PET-OMat-S (machine-learned potential) run on PbSe in Fm-3m, at 4 GPa finished: longitudinal sound velocity vl (polycrystalline) = 3.272 km s⁻¹, aggregate shear-wave velocity VS = 1.665 km s⁻¹, ΘD (elastic) = 183.3 K [experiment: PbSe (Fm-3m) at ambient pressure: longitudinal speed of sound = 3200 m/s (300 K, ultrasonic pulse-echo); PbSe (NaCl type, Fm-3m) at ambient pressure: transverse speed of sound = 1760 m/s; PbSe (rock salt, Fm-3m) at ambient pressure: Debye temperature = 153 K (ceramic, calorimetric, low-temperature heat capacity)]
GGA-PBEsol run on Sr2TiN2F2 in I4/mmm finished: calculated density = 4.703 g/cm^3, ⟨dNN⟩ = 2.204 Å, lattice parameter a = 4.034 Å, cell length c = 12.54 Å, F-site bond distance averaged over the first neighbor shell = 2.167 Å
GGA-PBE run on SrAl2ZrO6 in R32, at 6 GPa finished: cell volume per atom = 10.1 Å³/atom
PET-OMAD-S (machine-learned potential) run on ZrSiO4 in P2_1/c finished: cell volume per atom = 10.0 Å³/atom [experiment: ZrSiO4 (I41/amd): volume = 10.90 Å³/atom (diffraction)]
GW (G0W0 from LDA) run on MoSeTe in P6_3mc, at 8 GPa (remark: doubtful: the step to a band edge, which was taken from another method's bands, may not hold here) finished: calculated energy gap = 0.00 eV
r²SCAN run on PtPdGeSi in Pmc2_1, +1.6% uniaxial strain along [001], other dimensions held finished: ⟨dNN⟩ = 2.469 Å, minimum first-shell coordination distance d_min of Pt = 2.487 Å, largest Pt–ligand distance in the first coordination shell = 2.970 Å
HSE run on Ba2ZrSnO6 in Fm-3m finished: calculated lowest direct band-gap energy E_dir = 5.413 eV [experiment: BaZr0.5Sn0.5O3 (alloy, Pm-3m): band gap = 4.2 eV (UV-vis diffuse reflectance at room temperature)]
GGA-PBE run on FeCo2 in P-3m1 (remark: doubtful: it includes the strain energy of another functional's geometry) finished: formation energy per atom = 0.06 eV per atom
r²SCAN run on KBiRu2O6 in P4/mmm finished: formation energy per atom = -1.25 eV per atom
HSE06@PBE run on 2H-SiC in P6_3mc, +1.5% shear strain between [1-100] and [0001] finished: calculated energy gap = 3.18 eV [experiment: unstrained SiC (2H, P63mc): band gap = 3.2 eV]
HSE03 run on B2AlN3 in R3 finished: calculated lowest direct band-gap energy E_dir = 6.301 eV
GGA-PBEsol run on Al2PAs in P3m1, -0.8% uniaxial strain along [0001] finished: cell volume per atom = 21.5 Å³/atom